Simulation summary

formula; space group; case; theory; result; measured
Mg2Zn3Se4Te; R3m; -2.4% strain applied along the [1-100] axis; DFT-HSE06; "a 4.092 Å; lattice constant c 51.72 Å; mass density 4.495 g cm⁻³; average nearest-neighbor distance ⟨d_NN⟩ 2.510 Å; min. Se–1NN distance 2.464 Å; maximum first-shell Se–neighbour separation r_max 2.575 Å"; -
SrBi2O4; C2/m; -0.75% (100) biaxial strain; r2SCAN+D3(BJ); "a 19.35 Å; b lattice parameter 4.296 Å; lattice constant c 5.985 Å; mass density 7.618 g cm⁻³; average nearest-neighbor distance ⟨d_NN⟩ 2.128 Å; min. Bi–1NN distance 2.010 Å"; "SrBi2O4 (C2/m): a = 19.301, b = 4.356, c = 6.105 Å (X-ray powder diffraction, on the paper's own axes); unstrained SrBi2O4 (C2/m): density = 7.392 g/cm³ (from XRD lattice parameters)"
BaCu2GeS4; P3_121; +1.6% (0001) biaxial strain; DFT-r2SCAN; "a 6.326 Å; lattice constant c 15.28 Å; mass density 4.377 g cm⁻³; average nearest-neighbor distance ⟨d_NN⟩ 2.390 Å; min. Ba–1NN distance 3.162 Å; maximum first-shell Ba–neighbour separation r_max 4.034 Å"; "unstrained BaCu2GeS4 (P3121): a = 6.209 Å (single crystal, 296 K, single-crystal X-ray diffraction); unstrained BaCu2GeS4 (trigonal): density = 4.432 g/cm³ (single crystal, calculated from X-ray cell)"
MgYPt2Si2; P-3m1; -; DFT-r2SCAN; "a 4.218 Å; lattice constant c 6.798 Å; mass density 8.869 g cm⁻³; average nearest-neighbor distance ⟨d_NN⟩ 2.616 Å"; -
Mg2ScPd2; C2/m; +0.8% strain applied along the [001] axis; DFT-PBEsol; "a 7.897 Å; b lattice parameter 4.522 Å; lattice constant c 5.528 Å; mass density 5.893 g cm⁻³; average nearest-neighbor distance ⟨d_NN⟩ 2.738 Å; min. Mg–1NN distance 2.722 Å"; -
Ga2AsSb; P3m1; -; DFT-r2SCAN; "a 4.165 Å; lattice constant c 13.73 Å; mass density 5.410 g cm⁻³; average nearest-neighbor distance ⟨d_NN⟩ 2.523 Å; min. Ga–1NN distance 2.461 Å; maximum first-shell Ga–neighbour separation r_max 2.666 Å"; -
Ti2FeIr2PdAl2; P-4m2; -; DFT-r2SCAN; "a 4.215 Å; lattice constant c 6.295 Å; mass density 10.34 g cm⁻³; average nearest-neighbor distance ⟨d_NN⟩ 2.604 Å; min. Ti–1NN distance 2.577 Å; maximum first-shell Ti–neighbour separation r_max 3.270 Å"; -
Pb3Sn2S2Se3; R3m; -; DFT-r2SCAN; "a 4.266 Å; lattice constant c 52.28 Å; mass density 7.014 g cm⁻³; average nearest-neighbor distance ⟨d_NN⟩ 2.986 Å; min. Se–1NN distance 2.998 Å; maximum first-shell Se–neighbour separation r_max 3.090 Å"; -
Mg4ZnCdS6; C2/m; 20 GPa; DFT-r2SCAN; "a 18.11 Å; b lattice parameter 3.494 Å; lattice constant c 6.065 Å; mass density 4.290 g cm⁻³; average nearest-neighbor distance ⟨d_NN⟩ 2.455 Å; min. Zn–1NN distance 2.442 Å"; -
Ta4W; R-3m; -1.5% strain applied along the [11-20] axis; DFT-r2SCAN; "a 4.632 Å; lattice constant c 14.27 Å; mass density 17.25 g cm⁻³; average nearest-neighbor distance ⟨d_NN⟩ 2.782 Å; min. Ta–1NN distance 2.767 Å; maximum first-shell Ta–neighbour separation r_max 3.277 Å"; -
Mg3CdO4; Pmmm; -0.75% strain applied along the [100] axis; DFT-r2SCAN; "a 3.037 Å; b lattice parameter 4.391 Å; lattice constant c 6.212 Å; mass density 4.997 g cm⁻³; average nearest-neighbor distance ⟨d_NN⟩ 2.118 Å; min. Mg–1NN distance 2.057 Å"; -
Sc2InAlN4; Cmmm; -; DFT-r2SCAN; "a 6.297 Å; b lattice parameter 8.931 Å; lattice constant c 3.129 Å; mass density 5.430 g cm⁻³; average nearest-neighbor distance ⟨d_NN⟩ 2.174 Å"; -
Ga3Al2AsSb4; Imm2; -1.5% uniaxial strain along [010]; DFT-HSE06; "a 4.287 Å; b lattice parameter 4.224 Å; lattice constant c 30.45 Å; mass density 4.969 g cm⁻³; average nearest-neighbor distance ⟨d_NN⟩ 2.603 Å; min. As–1NN distance 2.523 Å"; -
KCaI2Br; P1; +3% biaxial strain in the (001) plane; DFT-r2SCAN; "a 8.118 Å; b lattice parameter 8.242 Å; lattice constant c 8.714 Å; mass density 3.160 g cm⁻³; average nearest-neighbor distance ⟨d_NN⟩ 3.102 Å; min. Ca–1NN distance 2.946 Å"; -
MgLa2InN; P4/mmm; -; DFT-PBEsol; "a 5.086 Å; lattice constant c 4.484 Å; mass density 6.170 g cm⁻³; average nearest-neighbor distance ⟨d_NN⟩ 2.592 Å"; -
SnGe3C2; P3m1; 5 GPa; DFT-r2SCAN; "a 3.551 Å; lattice constant c 8.924 Å; mass density 6.143 g cm⁻³; average nearest-neighbor distance ⟨d_NN⟩ 2.025 Å"; -
CIN; R3m; -; HSE06+D3; "a 7.070 Å; lattice constant c 5.861 Å; mass density 3.003 g cm⁻³; average nearest-neighbor distance ⟨d_NN⟩ 1.439 Å; min. C–1NN distance 1.157 Å; maximum first-shell C–neighbour separation r_max 1.157 Å"; a = 6.87, c = 6.02 Å (hexagonal)
Zn2SSe; I-42d; -0.5% biaxial strain in the (110) plane; DFT-HSE06; "a 5.560 Å; lattice constant c 11.06 Å; mass density 4.698 g cm⁻³; average nearest-neighbor distance ⟨d_NN⟩ 2.376 Å; min. Zn–1NN distance 2.351 Å; maximum first-shell Zn–neighbour separation r_max 2.458 Å"; -
La3Y3InGa2Ge3; C2; -1.5% (001) biaxial strain; DFT-r2SCAN; "a 9.273 Å; b lattice parameter 11.12 Å; lattice constant c 6.148 Å; mass density 6.223 g cm⁻³; average nearest-neighbor distance ⟨d_NN⟩ 2.853 Å; min. Ge–1NN distance 2.605 Å"; -
Zr3CuAu2Ga3Sn3; P-1; -3% (010) biaxial strain; DFT-r2SCAN; "a 5.661 Å; b lattice parameter 6.223 Å; lattice constant c 7.089 Å; mass density 9.766 g cm⁻³; average nearest-neighbor distance ⟨d_NN⟩ 2.813 Å; min. Au–1NN distance 2.824 Å"; -
Cs3NaMoWO8; P3m1; -0.5% (0001) biaxial strain; DFT-r2SCAN; "a 6.318 Å; lattice constant c 8.256 Å; mass density 4.827 g cm⁻³; average nearest-neighbor distance ⟨d_NN⟩ 2.093 Å; min. Mo–1NN distance 1.755 Å; maximum first-shell Mo–neighbour separation r_max 1.778 Å"; -
RhPSe; P2_13; 10 GPa; DFT-HSE06; "a 5.687 Å; mass density 7.686 g cm⁻³; average nearest-neighbor distance ⟨d_NN⟩ 2.283 Å; average distance from the P site to its 4 nearest neighbors 2.305 Å"; RhPSe (pyrite type, P213) at ambient pressure: a = 5.795 Å (298 K, ordered), density = 7.26 g/cm³ (298 K, ordered, X-ray density)
Mg3Zn3Se4Te2; P3m1; -; DFT-r2SCAN; "a 4.220 Å; lattice constant c 20.67 Å; mass density 4.376 g cm⁻³; average nearest-neighbor distance ⟨d_NN⟩ 2.524 Å"; -
YScIn2N4; P4mm; -2% (001) biaxial strain; DFT-HSE06; "a 3.259 Å; lattice constant c 9.407 Å; mass density 6.971 g cm⁻³; average nearest-neighbor distance ⟨d_NN⟩ 2.273 Å; min. Y–1NN distance 2.309 Å; maximum first-shell Y–neighbour separation r_max 2.420 Å"; -
RuB2; Pmmn; -; DFT-PBEsol; "a 2.850 Å; b lattice parameter 4.625 Å; lattice constant c 4.024 Å; mass density 7.682 g cm⁻³; average nearest-neighbor distance ⟨d_NN⟩ 1.928 Å"; a = 2.866 Å (powder XRD, on the paper's own axes), density = 7.567 g/cm³ (X-ray)
Mg2HgZn2Se5; R3m; -; DFT-HSE06; "a 4.163 Å; lattice constant c 51.27 Å; mass density 5.016 g cm⁻³; average nearest-neighbor distance ⟨d_NN⟩ 2.529 Å; min. Se–1NN distance 2.467 Å; maximum first-shell Se–neighbour separation r_max 2.643 Å"; -
Mo3N2; R-3m; -; DFT-r2SCAN; "a 2.851 Å; lattice constant c 23.88 Å; mass density 9.363 g cm⁻³; average nearest-neighbor distance ⟨d_NN⟩ 2.146 Å"; -
delafossite ScCuO2; R-3m; -; DFT-r2SCAN; "a 3.224 Å; lattice constant c 17.10 Å; mass density 4.548 g cm⁻³; average nearest-neighbor distance ⟨d_NN⟩ 1.902 Å"; a = 3.22, c = 17.099 Å (delafossite)
Ti2PdZn; I4/mmm; -; DFT-PBEsol; "a 3.835 Å; lattice constant c 8.073 Å; mass density 7.485 g cm⁻³; average nearest-neighbor distance ⟨d_NN⟩ 2.711 Å"; -
Rh3In4; R-3m; -; DFT-r2SCAN; "a 4.503 Å; lattice constant c 21.89 Å; mass density 9.954 g cm⁻³; average nearest-neighbor distance ⟨d_NN⟩ 2.723 Å"; -
Ca2Co4B4ON; Cmmm; -; DFT-r2SCAN; "a 4.879 Å; b lattice parameter 10.32 Å; lattice constant c 4.878 Å; mass density 5.263 g cm⁻³; average nearest-neighbor distance ⟨d_NN⟩ 1.828 Å"; -
InAl3P3As; Amm2; 1 GPa; DFT-r2SCAN; "a 3.956 Å; b lattice parameter 7.944 Å; lattice constant c 11.20 Å; mass density 3.430 g cm⁻³; average nearest-neighbor distance ⟨d_NN⟩ 2.403 Å; min. As–1NN distance 2.403 Å"; -